First-principles data

formula  symmetry  system  functional  remark  result  expt.
monoclinic ordered Ta$_{0.75}$Nb$_{0.25}$C  C2/m, #12  -  DFT (PBEsol)  -  electronic density of states near the Fermi level (within about 0.2 eV) 0.335 states/eV per atom  -
orthorhombic ordered Si$_{3.5}$Ge$_{0.5}$C$_3$  Imm2, #44  +1.6% axial strain in the [001] direction  DFT (PBE)  -  electronic density of states near the Fermi level (within about 0.4 eV) 0.076 states/eV per atom; total energy per atom referenced to zero strain 2.059 meV atom⁻¹; uniaxial stress (tension positive) 3.884 GPa  -
In5P4As  Imm2  +3% uniaxial strain along [010]  GFN1-xTB (tight binding)  -  total energy per atom referenced to zero strain 4.847 meV atom⁻¹; uniaxial stress (tension positive) 1.938 GPa  -
rhombohedral Nb$_3$Zr$_2$N$_5$  R-3m, #166  -  MACE-MPA-0 (machine-learned potential)  -  lowest Γ-point phonon frequency excluding acoustic modes (imaginary reported as negative) 55.66 cm⁻¹  -
trigonal Gd$_2$O$_3$  P-3m1, #164  cell parameters taken from La$_2$O$_3$  LDA+U  -  largest local spin magnetic moment μ$_{spin}$ 6.865 μB  -
BN  -  free-standing 2D crystal, uniaxially strained by +2.4% along a shortest lattice vector, transverse dimensions unchanged  non-SCC DFTB+LJ (tight binding)  without LO-TO splitting  highest optical phonon frequency at Γ 1347 cm⁻¹  -
orthorhombic MnFeNi$_2$  Pmmm, #47  biaxial ε$_∥$ = +0.8%, (001) plane  MEAM (force field)  not the ground state  total energy per atom referenced to zero strain 1.361 meV atom⁻¹; mean in-plane stress (negative in compression) 2.339 GPa  -
fluorite-type CoSi$_2$  -  under 6 GPa pressure  DFT (PBE)  -  calculated E$_{gap}$ 0.00 eV  -
h-BN-type MgO  -  +1.5% axial strain in the [0001] direction  AM05  -  cell volume per atom 11.5 Å³ per atom  unstrained MgO (Fm-3m): volume = 9.28 Å³/atom (77 K, diffraction)
tetragonal ordered W$_{0.75}$Mo$_{0.25}$O$_3$  I4mm, #107  -1.6% axial strain in the [110] direction  DFT (PBEsol)  doubtful  hole effective mass (harmonic mean over directions) 1.627 m0  -
monoclinic Sr$_3$Hf$_3$Al$_{16}$  C2/m, #12  biaxial ε$_∥$ = -2%, (001) plane  DFT (PBE)  doubtful  total energy per atom referenced to zero strain 7.634 meV atom⁻¹  -
orthorhombic Cs$_2$SnPbBr$_3$Cl$_3$  Pmmm, #47  -  DFT (PBEsol)  -  calculated minimum direct band gap 0.833 eV  -
orthorhombic ordered W$_{0.5}$Mo$_{0.5}$O$_3$  Imma, #74  +2.4% axial strain in the [001] direction  PET-OMAD-S (machine-learned potential)  -  cell volume per atom 14.2 Å³ per atom  -
SnCdO$_2$  -  free-standing 2D crystal  r2SCAN meta-GGA  doubtful  valence band maximum below the vacuum level 3.56 eV  -
Ag2Br3  R-3c  -  DFT (PBEsol)  -  cell volume per atom 25.2 Å³ per atom  -
monoclinic Nb$_3$TiO$_8$  C2/m, #12  biaxial ε$_∥$ = -4.5%, (001) plane  MACE-MPA-0 (machine-learned potential)  -  total energy per atom referenced to zero strain 35.34 meV atom⁻¹; mean in-plane stress (negative in compression) -10.83 GPa  -